Simulation summary

1. paraguanajuatite (Bi2Se3), freestanding sheet, 1 layer thick: r2SCAN+D3(BJ) mean distance to the closest neighbouring atom 2.894 Å, height difference Δz between the highest and lowest atoms 7.002 Å, a 4.131 Å
2. PdNiGeSi (Pmn21), (100) surface, 7.0 Å film: GGA-PBE E_vac − E_F 4.5 eV
3. Na3LiGe8N12 (Cm, #8): PET-OMat-S (machine-learned potential) G_VRH 78.59 GPa, isotropic Young's modulus in the Voigt–Reuss–Hill (VRH) scheme 195.9 GPa, largest normal-mode wavenumber at the simulation cell's Brillouin-zone center 909.8 cm⁻¹, mixing energy relative to LiGe2N3 and NaGe2N3 in the Cmc21 structure 9.643 meV per atom, Poisson's ratio (Hill) 0.247, polycrystalline longitudinal sound velocity 7.105 km s⁻¹
4. In3Ga3As5Sb (Pm, #6): GGA-PBE volume per atom 28 Å³ per atom
5. TaNbO5 (Pm, #6), hafnium incorporated on the tantalum sublattice, site fraction 1/4: GGA-PBEsol (remark: doubtful) total spin magnetic moment of the cell 0.144 μ_B, largest single-site spin moment (m_max) 0.017 μ_B
6. Ga3AlN3P (010) surface (Cm, #8), 6.7 Å thin film: HSE calculated E_g^dir 2.675 eV
7. metacinnabar (HgS), (110) facet, 8.3 Å thin film: r²SCAN E_surf 0.2 J/m2
8. andalusite (Al2SiO5): GGA-PBE a 7.877 Å, unit-cell edge length b 7.980 Å, c-axis length 5.613 Å; vs observed: a = 7.793, b = 7.897, c = 5.556 Å (diffraction, on the paper's own axes)
9. Hg4STe3 (I-42m, #121), phosphorus incorporated on the sulfur sublattice, site fraction 1/4: r²SCAN (remark: doubtful) energy of substitution 1.0 eV
10. SnSb2S2Te2 (R3m, #160), freestanding sheet, 2-layer stack: rev-vdW-DF2 (remark: doubtful) conduction band minimum below the vacuum level 5.1 eV
11. CuNi3, (111) film, about 8 Å thick, with Pt for the outermost Cu: GGA-PBEsol magnetic moment 0.5 μB per atom
12. WSiC2 (P3m1), neutral C-on-Si antisite (site 1 of 2), 32-atom cell, from the pure elements: PET-OMat-S (machine-learned potential) defect formation enthalpy ΔH_f 3.3 eV
13. Mg2Ti3O8 (P63mc, #186), neutral oxygen vacancy (next to 1 Mg and 3 Ti), supercell of 26 atoms: GGA-PBEsol average outward movement of the atoms coordinating the defect site -0.013 Å, displacement d_max of the most displaced host atom 0.145 Å
14. Nb2Cr2CN (P4mm, #99): GGA-PBE density of states N(E) averaged over approximately E_F ± 0.2 eV 0.426 states/eV per atom
15. FeNiSi (Cmcm, #63): PET-OMat-S (machine-learned potential) (remark: not the ground state) K_0 185 GPa
16. TaNbV2O10 (Pm), N substituting for O (site 10 of 10), 10% N: GGA-PBEsol (remark: doubtful: the moment doesn't fit the electron count, so bands are partly filled on this k-mesh) total spin magnetic moment of the cell 0.833 μ_B, largest single-site spin moment (m_max) 0.338 μ_B
17. Ca2HfZrTe6 (P21/c, #14): GGA-PBEsol enthalpy of formation -1.1 eV/atom
18. ZrTiSi4 (001) surface (P2/c, #13), 8.5 Å thin film: r²SCAN E_surf 2.0 J/m2
19. WMoSe2Te2 (P-6m2, #187), iodine incorporated on the selenium sublattice, site fraction 1/8: GGA-PBE (remark: doubtful: it includes the strain energy of another functional's geometry) energy of substitution 1.9 eV
20. WMoSi4, film, in (010) orientation,, ~8 Å slab cut parallel to {001} of the tetragonal parent structure, with Ge occupying the outermost Si sites: GGA-PBEsol E_vac − E_F 4.4 eV
21. MnP-type PdSi (Pnma), (100) surface, 5.6 Å film: GGA-PBE E_vac − E_F 4.9 eV
22. anti-CdCl2-type Cs2O (11-20) surface, 6.2 Å thin film: GGA-PBEsol calculated band gap 0.9 eV; vs observed: bulk Cs2O (R-3m): band gap 2.0 eV
23. InAl4P3As2 (Cm), (010) surface, 8.0 Å film: PBE+D4 (remark: doubtful: it includes the strain energy of another functional's geometry) E_surf 1.0 J/m2
24. SiGe5N8 (Cc, #9), carbon incorporated on the nitrogen sublattice (site 6 of 8), site fraction 1/16: PBE+D3(BJ) (remark: doubtful: it includes the strain energy of another functional's geometry) energy of substitution 3.0 eV